{"formula": "Cd7In2Te10", "sg": "C2, no. 5", "xc": "a fit to the RPA's screening (on r²SCAN's bands)", "range-separation parameter [Å⁻¹]": 1.12}
{"formula": "BaMg2GeSi", "sg": "I4mm", "xc": "r2SCAN", "heat of formation [eV atom⁻¹]": -0.5}
{"formula": "PdO2", "sg": "Pnnm", "case": "temperature: 300", "xc": "Boltzmann equation in PET-MAD, on a structure that the potential relaxed and DFT didn't", "Tr(κ_L)/3 at 300 K (BTE, ML interatomic potential) [W/m-K]": 35.00, "κ_L along the highest-κ_L direction (BTE, MLIP, 300 K) [W/m-K]": 46.87, "Boltzmann-transport lattice thermal conductivity κ_l along the poorest-conducting direction at 300 K from a machine-learned force field [W/m-K]": 27.62, "κ_ph anisotropy ratio (max/min, 300 K, MLFF + BTE)": 1.70, "isotopically pure mean κ_L at 300 K (MLIP, BTE) [W/m-K]": 36.66, "average phonon linewidth-to-frequency ratio at 300 K from the Boltzmann transport equation with a machine-learned interatomic potential [%]": 0.7}
{"formula": "Cu3Au-type Pt3V", "xc": "r2SCAN", "maximum on-site magnetic moment [μ_B]": 1.69, "μ_0M_s [T]": 0.27, "absolute value of the spin polarization at E_F [%]": 62, "energy of the lowest non-ferromagnetic order relative to the ferromagnetic state [meV per magnetic atom]": 41, "experimental value": "saturation moment per atom 0.0253 μB (Cu3Au type, atomically ordered); Pt3V (phase not stated): ordered moment 1 μB (for V, 1.7 K, atomically ordered)"}
{"formula": "Cs2SSeTe", "sg": "Cc, no. 9", "xc": "r²SCAN+rVV10", "energy relative to the most stable decomposition products [meV atom⁻¹]": 3}
{"formula": "La3N6V2", "sg": "I4/mmm, no. 139", "xc": "r2SCAN", "r2SCAN resistivity of a square wire of width 8 nm at 300 K [micro-ohm cm]": 64.2}
{"formula": "As4Ba2Mn2Th", "sg": "C2/m, no. 12", "xc": "r2SCAN", "net spin moment [μB/atom]": 0.0}
{"formula": "CeP2Ru2", "sg": "I4/mmm, no. 139", "xc": "r2SCAN", "average volume per atom [A^3/atom]": 16}
{"formula": "Ga2S3", "sg": "Pmmn, no. 59", "xc": "r²SCAN+rVV10", "heat of formation [eV atom⁻¹]": -0.8, "experimental value": "Ga2S3 (Cc): formation enthalpy -1.07 eV/atom (298 K, thermochemical tables)"}
{"formula": "N2TiZr", "sg": "Fd-3m, no. 227", "xc": "r2SCAN", "mass density [g cm⁻³]": 6.43, "energy relative to the most stable decomposition products [meV atom⁻¹]": 52, "cohesion energy [eV atom⁻¹]": 6.88, "DOS at the Fermi level [per eV per atom]": 0.39}
{"formula": "Ba3N", "sg": "P63/mcm", "xc": "r²SCAN+rVV10", "computed band gap E_g [eV]": 0.0, "experimental value": "band gap 0 eV (metallic, no gap)"}
{"formula": "Nb3Os2Re", "sg": "P-3m1, no. 164", "xc": "r2SCAN", "heat of formation [eV atom⁻¹]": -0.2}
{"formula": "LiLuS2", "sg": "R-3m, no. 166", "xc": "r2SCAN", "heat of formation [eV atom⁻¹]": -2.1}
{"formula": "Br4RbTl3", "sg": "Pm-3m, no. 221", "xc": "Pollmann-Büttner model on r²SCAN, with the ions' screening", "direct excitonic binding energy corrected for screening by lattice polarization [eV]": 0.0789, "direct exciton radius a_X (lattice polarisation included) [Å]": 11.6}
{"formula": "Be2F6LiNa", "sg": "C2/c, no. 15", "xc": "r²SCAN+rVV10", "remark": "without LO-TO splitting", "maximum zone-center phonon frequency (no LO-TO splitting) [1/cm]": 968}
{"formula": "F5HfK", "sg": "Cmce, no. 64", "xc": "r2SCAN", "electronic part of the relative permittivity (ε_el)": 2.23, "lowest optical phonon frequency at Γ [1/cm]": 18, "maximum zone-center phonon frequency with LO-TO splitting [1/cm]": 635}